formula & symmetry & system & method & remark & result & experiment \\
\hline
Ag2V3S6Te & P-62m & (10-10) surface, 4.7 Å film & LDA & - & E_vac − EF 5.2 eV & - \\
In2Ga3Al3P8 & Pm & Ti substituting for Al (site 2 of 3), 1 in 6 & HSE06 & doubtful: it includes the strain energy of another functional's geometry & energy of substitution 0.5 eV & - \\
Ca1 Pt1 Sr1 & F-43m & - & r2SCAN & - & unit-cell parameter a 7.149 Å & - \\
Ag5 Au1 In2 & Pbam & neutral indium-site vacancy, 32-site supercell & HSE06 & - & average DOS within approximately ±0.4 eV of the Fermi level 0.245 states/eV per atom & - \\
Cd1 Te3 Zn2 & P3m1 & neutral cadmium-site vacancy (site 1 of 2), 36-site supercell & r2SCAN & - & average displacement of first-nearest-neighbor atoms away from the defect site -0.286 Å; maximum host-atom displacement 0.331 Å & - \\
CdHg2Se2Te & Cmc21 & (110) surface, 13.2 Å film & r2SCAN & - & ionisation energy 5.5 eV & - \\
Au3 Ge4 La2 Pd1 & P4mm & indium substitutional on gold (5-fold site), 1-in-12 replacement & r2SCAN & - & unit-cell parameter a 4.495 Å; cell parameter along the c axis 10.31 Å; average distance from the impurity site to the 5 nearest atoms 2.713 Å; volume change per atom 1.019 % & - \\
(100)-oriented Ca4 In1 Zn3 surface & I4/mmm & film thickness 10.4 Å & LDA & doubtful & average DOS within approximately ±0.2 eV of the Fermi level 0.597 states/eV per atom & - \\
Pt4 Rh7 Ru1 & P-3m1 & aluminum substitutional on platinum (site 1 of 2), doped with 25% aluminum & TPSS & - & average DOS within approximately ±0.4 eV of the Fermi level 1.230 states/eV per atom & - \\
Rb2Au2SeTe & Amm2 & (010) surface, 10.5 Å film & HSE06 & doubtful: the cells may differ in a second way, such as a distortion that only some of them made, so their differences needn't come from the stated change & γ_surf 0.1 J/m^2 & - \\
tetragonal SrCuO2 & - & - & r2SCAN+SOC & - & average DOS within approximately ±0.4 eV of the Fermi level 0.177 states/eV per atom & - \\
Ti2MoC2Si & P63mc & neutral Si-on-C antisite (next to 3 Mo and 3 Ti), 48-atom cell & LDA & - & average DOS within approximately ±0.4 eV of the Fermi level 0.342 states/eV per atom & - \\
(010)-oriented Cd2 Se1 Te2 Zn1 surface & Cmc21 & film thickness 3.8 Å & sX-LDA & - & calculated VBM–CBM gap 2.4 eV & - \\
Cr1 Ta3 W4 & P4/mmm & - & rSCAN & - & average DOS within approximately ±0.4 eV of the Fermi level 0.552 states/eV per atom & - \\
orthorhombic SnS & Pnma & iridium substitutional on tin, 1-in-16 replacement & SCAN+rVV10 & doubtful: it includes the strain energy of another functional's geometry & energy of substitution 2.7 eV & - \\
As1 Cu3 Se4 & P-43m & bromine substitutional on selenium, 1-in-16 replacement & optPBE-vdW & doubtful: it includes the strain energy of another functional's geometry & energy of substitution -0.6 eV & - \\
S6 Se1 Sn4 Te1 & P3m1 & aluminum substitutional on tin (site 4 of 4), 1-in-16 replacement & rVV10 & - & average DOS within approximately ±0.4 eV of the Fermi level 0.295 states/eV per atom & - \\
(100)-oriented Au1 Ba1 Ni1 Sn2 surface & P4/nmm & film thickness 7.0 Å & r2SCAN & - & calculated VBM–CBM gap 0.0 eV & - \\
HfO2 & P42/nmc & (100) surface, 3.6 Å film & PBE0@PBE & doubtful: the cells may differ in a second way, such as a distortion that only some of them made, so their differences needn't come from the stated change & ionisation energy 7.7 eV & - \\
α′-Ga2S3 & Cc & - & r2SCAN & - & formation energy from the elements -0.8 eV atom⁻¹ & formation enthalpy = -516 kJ/mol (298 K, thermochemical tables) \\
S1 Si1 Y2 & I41/amd & - & PBEsol & - & average DOS within approximately ±0.4 eV of the Fermi level 0.271 states/eV per atom & - \\
(11-20)-oriented Pd1 Se1 surface & R3m & film thickness 21.2 Å & rMS-RPBEl & doubtful: it includes the strain energy of another functional's geometry & γ_surf 0.3 J/m^2 & - \\
Ag1 Rh2 Sc3 & P4/mmm & neutral rhodium-site vacancy, 24-site supercell & r2SCAN & - & average DOS within approximately ±0.4 eV of the Fermi level 0.667 states/eV per atom & - \\
C2 Ge2 Si3 Sn1 & P3m1 & neutral silicon-site vacancy (site 6 of 6), 48-site supercell & rev-vdW-DF2 & - & average DOS within approximately ±0.4 eV of the Fermi level 0.141 states/eV per atom & - \\
Co12 Ni3 Pd1 & P-6m2 & - & HSE06 & doubtful: it includes the strain energy of another functional's geometry & mixing enthalpy with respect to P-6m2 Co3Ni and P-6m2 Co3Pd -15.31 meV/atom & - \\
Cu1 Ge2 Mg3 Y3 & P-62m & - & r2SCAN+D3(BJ) & doubtful & average DOS within approximately ±0.2 eV of the Fermi level 0.231 states/eV per atom & - \\
As2 Ba1 La1 Pd2 & P-3m1 & neutral barium-site vacancy, 24-site supercell & r2SCAN & - & average displacement of first-nearest-neighbor atoms away from the defect site -0.010 Å; maximum host-atom displacement 0.047 Å & - \\
GaAlS3 & Pnma & (010) surface, 7.1 Å film & vdW-DF2 & doubtful: it includes the strain energy of another functional's geometry & γ_surf 0.3 J/m^2 & - \\
Al4 Ir1 Rh1 & - & (010) slab, thickness: approx. 7 Å, indexing: ordered cell, substitution: Pt for outermost Al & PBEsol & - & E_vac − EF 5.4 eV & - \\
(10-11)-oriented La1 O3 Y1 surface & R-3 & film thickness 9.8 Å & r2SCAN & - & E_vac − E_CBM 0.8 eV & - \\
GaSF & R3m & sheet, 3 layers & rVV10 & doubtful & E_vac − EF 3.4 eV & - \\
As1 Sc1 Te1 & - & (010) slab, thickness: approx. 8 Å, indexing: ordered cell, substitution: P for outermost As & r2SCAN & - & ionisation energy 4.9 eV & - \\